| Crystal | Symmetry | Case | experiment | Method | Remark | Result |
|---|---|---|---|---|---|---|
| intermetallic YIrCu | Pnma, #62 | - | - | r²SCAN+rVV10 | - | bulk modulus 138 GPa |
| LiHgAsO$_{4}$ | Pnma, #62 | (210) face | - | r²SCAN | perhaps lowered by a distortion | surface energy γ 0.50 J/m2 |
| Sc3NiSi3 | C2/m | - | - | r²SCAN+rVV10 | - | formation energy -0.90 eV per atom |
| LiFe$_{6}$Ge$_{5}$ (lithium iron germanide) | R$\bar{3}$m, #166 | - | - | r²SCAN | - | maximum local moment m$_{max}$ 2.54 μB; net magnetization 0.01 T; absolute DOS spin polarization at E$_{F}$ 10 %; energy gain of the FM state over the most stable alternative spin configuration -33 meV per magnetic atom |
| PbZn$_{16}$Si$_{7}$O$_{40}$ | Cm, #8 | - | - | HSE06 | - | bandgap calculated with spin–orbit coupling (SOC) 3.15 eV |
| CsAg3Ta12O32 | P222 | - | - | HSE06 | - | net spin moment 0.00 μB/atom |
| NaCa$_{9}$Ti$_{9}$TaSi$_{10}$O$_{50}$ | P1, #1 | - | - | r²SCAN+U | - | cell volume per atom 11.6 Å^3/atom |
| Y$_{2}$Ge$_{3}$ (yttrium germanide) | P$\bar{1}$, #2 | - | - | r²SCAN | - | formation energy -0.80 eV per atom |
| Y$_{3}$BiTe$_{2}$ (yttrium bismuth telluride) | Immm, #71 | (103) face | - | r²SCAN | - | r²SCAN adsorption energy E$_{ads}$ of molecularly adsorbed H$_{2}$ -0.21 eV |
| InGaS$_{3}$ (indium gallium sulfide) | Cmc2$_{1}$, #36 | - | InGaS3 (P61): band gap = 2.73 eV (imaging spectroscopic ellipsometry) | HSE06 | - | calculated band gap 2.76 eV |
| Li$_{4}$Ni$_{3}$Ti$_{3}$O$_{7}$(TeO$_{6}$)(TeO$_{3}$) | Cm, #8 | - | - | r²SCAN+U | - | cell volume per atom 10.8 Å^3/atom |
| orthorhombic MgGeN2 | Pna21 | - | - | the study of doping limits (r²SCAN, against HSE06's band edges) | - | n-type Fermi-level limit below E$_{C}$ 0.73 eV; p-type doping limit above the VBM 1.15 eV; min(n-type doping limit below CBM, p-type doping limit above VBM) 0.73 eV |
| high-temperature germanium diselenide | - | interstitial beryllium atom (Be$_\text{i}$) | - | the study of a defect in DD-RSH-CAM (with r²SCAN+rVV10's lattice and size correction) | - | depth of the defect donor level below the conduction band edge (DD-RSH-CAM functional) 1.59 eV; min(E$_{T}$ − E$_{V}$, E$_{C}$ − E$_{T}$) for the deepest defect level in DD-RSH-CAM 1.59 eV |
| Mg$_{2}$Ir$_{5}$B$_{2}$As | P4/mbm, #127 | - | - | r²SCAN | - | volumetric mass density 14.05 g/cc; energy relative to competing phases 22 meV atom⁻¹; E$_{coh}$ per atom 5.89 eV per atom; electronic DOS g(E$_{F}$) 0.27 per eV per atom |
| Fe2Al3Si3 | P21/c | (010) surface, no spin | - | r²SCAN | - | surface energy γ 1.51 J/m2 |
| Mg$_{5}$Au$_{4}$Ge (magnesium gold germanide) | C2/m, #12 | (010) face | - | r²SCAN | - | surface energy γ 0.81 J/m2 |
| Mn6Fe2Co | P21/m | - | - | r²SCAN | - | bulk modulus 99 GPa |
| Y3Ga9Al2 | Immm | (001) surface | - | r²SCAN | - | r²SCAN adsorption energy E$_{ads}$ of molecularly adsorbed NH$_{3}$ -1.08 eV |
| La8MgAl7O24 | Pm-3m | neutral O vacancy | - | r²SCAN | - | ΔM$_{tot}$ per vacancy 0.00 μB |
| Sr16Ge7RuO32 | P1 | - | - | r²SCANh | - | net spin moment 0.04 μB/atom |
| intermetallic GdGa$_{6}$ | P4/nbm, #125 | - | - | r²SCAN | - | cell volume per atom 19.1 Å^3/atom |
| Cr$_{5}$Te$_{4}$Se$_{4}$ | C2/m, #12 | - | - | r²SCAN | - | formation energy -0.60 eV per atom |
| LiSrB$_{3}$S$_{6}$ | Cc, #9 | - | - | r²SCAN+rVV10 | - | shear modulus G 12 GPa; tensile modulus 31 GPa |
| silicon dioxide (SiO$_{2}$) | I$\bar{4}$2d, #122 | - | - | r²SCAN | - | net spin moment 0.00 μB/atom |